| formula | symmetry | system | observed | theory | remark | result |
|---|---|---|---|---|---|---|
| NiCoMoTi | F-43m, cubic | - | - | RPBE | - | D(E) averaged from about 0.2 eV below to about 0.2 eV above EF 1.365 states/eV per atom; avg. Fermi velocity vF 1.875 10⁵ m/s |
| L12 PtFe3 | - | - | ordered moment = 2.7 μB (for Fe) | WC | - | D(E) averaged from about 0.2 eV below to about 0.2 eV above EF 1.149 states/eV per atom; avg. Fermi velocity vF 3.082 10⁵ m/s; electron spin polarization in an energy window around EF -54.29 %; max. atomic spin moment ms 2.727 μB |
| SnNiN2 | P3m1, trigonal | - | - | BLYP | - | D(E) averaged from about 0.2 eV below to about 0.2 eV above EF 0.646 states/eV per atom; avg. Fermi velocity vF 2.839 10⁵ m/s |
| CoNaCs2F6 | Fm-3m, cubic | -0.5% strain applied along the [111] axis | - | PBE | doubtful: the average over energy may be far from the value at the Fermi level itself, and can even change the other way | D(E) averaged from about 0.2 eV below to about 0.2 eV above EF 0.757 states/eV per atom |
| ordered Co2Ge0.5Si0.5 | P-6m2, hexagonal | pressurized to 2.5 GPa | - | PBEsol | - | D(E) averaged from about 0.2 eV below to about 0.2 eV above EF 0.963 states/eV per atom |
| W2V | Fmmm, orthorhombic | (001) biaxial strain, ε = +0.8% | - | LDA+SOC | - | D(E) averaged from about 0.2 eV below to about 0.2 eV above EF 0.525 states/eV per atom; avg. Fermi velocity vF 6.315 10⁵ m/s |
| SnCuLu | P6_3mc, hexagonal | (10-10) biaxial strain, ε = -1.6% | - | PBE | - | D(E) averaged from about 0.2 eV below to about 0.2 eV above EF 0.155 states/eV per atom |
| SnVO4 | Cmmm, orthorhombic | pressurized to 3 GPa | - | PBE | - | D(E) averaged from about 0.2 eV below to about 0.2 eV above EF 0.225 states/eV per atom; electron spin polarization in an energy window around EF 100 %; max. atomic spin moment ms 0.997 μB |
| WAg | Pm-3m | at 4 GPa | - | r²SCAN | - | D(E) averaged from about 0.2 eV below to about 0.2 eV above EF 1.151 states/eV per atom; avg. Fermi velocity vF 3.995 10⁵ m/s |
| WNbS3Te | P3m1, trigonal | - | - | r2SCAN+rVV10 | - | D(E) averaged from about 0.2 eV below to about 0.2 eV above EF 0.609 states/eV per atom |
| Pb4C3Ge | Amm2 | -3% biaxial strain in the (010) plane | - | LAK | - | D(E) averaged from about 0.2 eV below to about 0.2 eV above EF 0.174 states/eV per atom |
| In2SnTe4 | I-4m2, tetragonal | - | - | PBEsol | - | D(E) averaged from about 0.2 eV below to about 0.2 eV above EF 0.438 states/eV per atom |